Ti2SnC MAX phase (P63/mmc): calculated and measured properties

Density. Calculations give 6.463 g/cm³ with GGA-PBEsol, 6.32 g/cm³ with r²SCAN and 6.24 g/cm³ with GGA-PBE. In the lab it is 6.36 g/cm³ (211 MAX phase, theoretical density from lattice parameters) and 6.4 g/cm³ (theoretical density from lattice parameters).

Poisson's ratio. Calculations give 0.221 with r2SCAN+rVV10, 0.223 with GGA-PBE, 0.207 with PBE0, 0.226 with DFT-LDA, 0.226 with OFR2, 0.222 with SCAN, 0.22 with r²SCAN, 0.222 with GGA-PBEsol, 0.224 with rev-vdW-DF2, 0.22 with r2SCAN+D4, 0.228 with optB88-vdW, 0.232 with BLYP, 0.218 with HSE and 0.219 with AM05. Experiment gives 0.24.

Young's modulus. Calculations give 245 GPa with vdW-DF-cx, 251 GPa with HSE, 245 GPa with MS2, 290 GPa with HSE06+D3, 236 GPa with rev-vdW-DF2, 216 GPa with revPBE, 245 GPa with r²SCAN, 248 GPa with GGA-PBEsol, 219 GPa with B3LYP, 267 GPa with HSEsol, 182 GPa with vdW-DF2, 260 GPa with DFT-LDA, 267 GPa with PBE0 and 226 GPa with GGA-PBE. In the lab it is 207.4 GPa.